Computed values

DFT (LDA) predicts that ScInN2 (space group C2/m) has a lattice constant a of 13.99 Å, a lattice constant b of 3.223 Å, a lattice constant c of 6.352 Å, a density of 6.721 g/cm³, a mean distance to the nearest neighbour of 2.229 Å and a β of the conventional cell of 103.6 °.
DFT (r2SCAN) gives NaHTeO4 (space group P2_1/c) an electron effective mass of 0.56 electron masses.
GFN1-xTB (tight binding) gives θ-Ni2Si (space group P63/mmc) (at 6 GPa) a volume of 11.8 Å³ per atom. Measurements on Ni2Si (P63/mmc) at ambient pressure find a volume of 10.51 Å³/atom (diffraction).
EAM (force field) predicts that bcc Ti (at 20 GPa) has a volume of 15.2 Å³ per atom. As measured, Ti (Im-3m) at ambient pressure has a volume of 17.68 Å³/atom (298 K, diffraction).
DFT (r2SCAN) predicts that TiC (space group P6_3mc) has a hole mass (harmonic mean over directions) of 0.278 m_e.
DFT-PBEsol predicts that VNbO4 (space group I4_1md) (spins ferromagnetic) has a lattice constant a of 6.630 Å, a lattice constant c of 5.899 Å, a density of 5.324 g/cm³ and a mean distance to the nearest neighbour of 1.948 Å.
PET-OMAD-S (machine-learned potential) predicts that Zr2MoNb2N5 (space group R3m) has an elastic constant C11 of 374.7 GPa, an elastic constant C12 of 163.5 GPa, an elastic constant C13 of 281.2 GPa, an elastic constant C33 of 218.7 GPa and an elastic constant C44 of 159.8 GPa.
DFT-PBE gives HgCdC2O6 (space group R-3) an electron effective mass of 0.60 electron masses.
DFT-PBE predicts that a 2D form of GeBiSbTe4 (+0.5% biaxial strain in its plane) has a mean distance to the nearest neighbour of 3.015 Å, a height between the outermost atoms of 11.20 Å, a shortest distance from Sb to its first shell of neighbours of 3.031 Å and a longest distance from Sb to its first shell of neighbours of 3.200 Å.
DFT-PBE gives anti-Ruddlesden-Popper Ca4Sb2O (space group I4/mmm) (+1.6% biaxial strain in the (001) plane) a hole mass (harmonic mean over directions) of 0.304 m_e.
DFT-PBE gives NiAs-type IrSn (+1.5% uniaxial strain along [1-100]) a volume of 20.0 Å³ per atom. Experimentally, unstrained IrSn (P63/mmc) has a volume of 19.05 Å³/atom (diffraction).
PET-OMat-S (machine-learned potential) predicts that YF3 (space group Pm-3m) has a bulk modulus of 72 GPa.
EAM (force field) predicts that CoFePt3Ni3 (space group P-4m2) has a volume of 12.2 Å³ per atom.
DFT (LDA) gives a 2D form of WMoS4 (+0.75% biaxial strain in its plane) (remark: without LO-TO splitting) a highest zone-center phonon of 461 cm⁻¹.
vdW-DF-C09 gives B2 IrAl (at 4 GPa) a volume of 13.3 Å³ per atom.
DFT-PBEsol gives Ge5SiN8 (space group I-4) (+1% biaxial strain in the (001) plane) an energy relative to the unstrained cell of 1.797 meV/atom and a mean in-plane stress, positive in tension of 2.648 GPa.
DFT-PBEsol predicts that AgInW2O8 (space group P2/c) (-1.6% biaxial strain in the (001) plane) has an energy relative to the unstrained cell of 4.077 meV/atom and a mean in-plane stress, positive in tension of -2.864 GPa.
GFN1-xTB (tight binding) gives CuPt-ordered AlGaAs2 (space group R3m) a volume of 22.8 Å³ per atom.
DFT-PBE gives BiSbSe3 (space group Cc) a formation energy of -0.24 eV per atom.
DFT (r2SCAN) gives GaAlS3 (space group Cc) (+1.5% biaxial strain in the (001) plane, other dimensions held) an electron effective mass of 0.39 electron masses.
DFT (r2SCAN) predicts that AgWO3 (space group Pm-3m) has a density of states within about 0.2 eV of the Fermi level of 0.223 states/eV per atom.
PET-OMAD-S (machine-learned potential) gives YSc2In2N5 (space group Amm2) a transverse speed of sound in a polycrystal of 4.170 km/s and an elastic Debye temperature of 594.4 K.
DFT (r2SCAN) predicts that HfPtP2Cl2 (space group P2/m) has a density of 6.753 g/cm³, a mean distance to the nearest neighbour of 2.374 Å, a lattice constant a of 5.881 Å, a lattice constant b of 3.936 Å, a lattice constant c of 6.116 Å and a β of the conventional cell of 118.4 °.
revPBE+D3(BJ) gives CdHgSeTe (space group P3m1) a lowest optical phonon at the zone centre (negative if imaginary) of 11.65 cm⁻¹.
DFT-PBEsol predicts that CuCo2O4 (space group R3m) (+3% uniaxial strain along [0001]) has a density of states within about 0.4 eV of the Fermi level of 0.666 states/eV per atom, a spin polarisation near the Fermi level of -5.85 %, a largest spin moment on one atom of 2.291 μB, an energy relative to the unstrained cell of 5.081 meV/atom and a uniaxial stress, positive in tension of 6.268 GPa.
DFT-PBEsol gives cubic KNbO3 (-2% biaxial strain in the (001) plane) (remark: without LO-TO splitting) a highest zone-center phonon of 551 cm⁻¹. In experiments on unstrained KNbO3 (cubic, Pm-3m), the highest zone-centre phonon is 815 cm⁻¹ (1180 K, LO3 mode, IR reflectance).
CHGNet 0.3.0 (machine-learned potential) gives Ta3SnS6 (space group P6_3/mcm) (-2% biaxial strain in the (0001) plane) a volume of 21.0 Å³ per atom.
DFT-PBE predicts that CrVO3 (space group R32) (-2% biaxial strain in the (0001) plane) has a largest spin moment on one atom of 2.459 μB, an energy relative to the unstrained cell of 6.092 meV/atom and a mean in-plane stress, positive in tension of -4.714 GPa.
DFT-PBE gives NaPS3 (space group C2/m) an electron effective mass of 1.68 electron masses.
DFT-PBE gives a 2D form of SnSe2 (+1% biaxial strain in its plane) an electron affinity of 5.31 eV.
PET-OMAD-S (machine-learned potential) gives CSi3 (space group P3m1) (+0.5% uniaxial strain along [0001]) a volume of 14.5 Å³ per atom.
DFT-PBEsol gives Fe3Ni3O8 (space group Imm2) (-0.8% uniaxial strain along [001]) (remark: doubtful) a longest distance from O to its first shell of neighbours of 1.980 Å and a mean transverse strain of 0.322 %.